{"formula": "Cr1 F6", "sg": "R-3", "xc": "r2SCAN+rVV10", "remark": "doubtful: two programs disagree under rev-vdW-DF2", "average volume per atom [A^3/atom]": 11.7}
{"formula": "Al4 Cu1 Gd1 Ge2", "sg": "R-3m", "xc": "DFT-PBEsol", "formation energy from the elements [eV atom⁻¹]": -0.38}
{"formula": "Ca1 H4 Ti1", "sg": "R-3m", "xc": "DFT-HSE06", "near-Fermi-level density of states (DOS, window half-width ≈ 0.2 eV) [states/eV per atom]": 0.162, "VRH shear modulus G [GPa]": 58.31, "Young's modulus E in the Hill approximation [GPa]": 142.5, "elastic stiffness coefficient c11 [GPa]": 155.3, "elastic stiffness coefficient c12 [GPa]": 49.81, "elastic stiffness coefficient c13 [GPa]": 41.94}
{"formula": "C4H4O2", "sg": "P21", "case": "at 2 GPa", "xc": "r2SCAN+D3(BJ)", "calculated direct gap Eg,dir [eV]": 3.742}
{"formula": "beta-SnSe", "case": "-3% biaxial strain parallel to (001)", "xc": "rVV10", "average volume per atom [A^3/atom]": 27.2, "experimental value": "unstrained SnSe (Fm-3m): volume 27.27 Å³/atom (diffraction)"}
{"formula": "Tl2LiAlH6", "sg": "Fm-3m", "xc": "DFT-HSE06", "absorption edge at α = 10 μm⁻¹ [eV]": 3.842, "optical reflectivity at a wavelength of 589 nm [%]": 19.91, "n(589 nm)": 2.611, "k at 589 nm": 0.000, "n(193 nm)": 1.732, "k at 193 nm": 2.784}
{"formula": "C6H18N8O6Se2", "sg": "P-1", "xc": "PBEsol+D3", "electron effective mass m* [m_0]": 2.09}
{"formula": "Al1 Se2", "sg": "P1", "xc": "DFT-HSE06", "D_calc [g/cm³]": 3.885, "average distance from each atom to its closest neighbor [Å]": 2.358, "cell length a [Å]": 3.872, "lattice constant b [Å]": 6.283, "unit cell dimension c [Å]": 7.154, "average Al-site bond length (4 nearest neighbors) [Å]": 2.416}
{"formula": "N1 Pu1 Te1", "sg": "P4/nmm", "xc": "PBEsol+SOC", "near-Fermi-level density of states (DOS, window half-width ≈ 0.2 eV) [states/eV per atom]": 1.696, "largest on-site spin moment [μ_B]": 3.444, "maximum magnitude of the site-projected orbital moment [μ_B]": 1.364}
{"formula": "Ge1 O1 Rb1", "sg": "I4/mmm", "xc": "SevenNet-l3i5 (machine-learned potential)", "average volume per atom [A^3/atom]": 33.9}
{"formula": "Hf2Nb2C3", "sg": "C2/m", "xc": "DFT-PBEsol", "near-Fermi-level density of states (DOS, window half-width ≈ 0.2 eV) [states/eV per atom]": 0.302}
{"formula": "C5H8NO3PSe", "sg": "P2_1/c", "xc": "DFT (LDA)", "calculated direct gap Eg,dir [eV]": 1.994}
{"formula": "Ta7 Ti1", "sg": "P4/mmm", "xc": "EAM (force field)", "average volume per atom [A^3/atom]": 18.0}
{"formula": "Al1 B2 P4 Sb1", "sg": "P3m1", "xc": "PET-MAD-S 1.6 (machine-learned potential)", "bulk modulus B0 [GPa]": 66}
{"formula": "Na4TeO5", "sg": "I4", "xc": "DFT-r2SCAN", "average volume per atom [A^3/atom]": 12.6, "experimental value": "Na4TeO5 (P-1): volume 11.88 Å³/atom (diffraction)"}
{"formula": "Mo1 Si2 Ti2", "sg": "P4/mbm", "xc": "PET-OMat-S (machine-learned potential)", "bulk modulus B0 [GPa]": 172}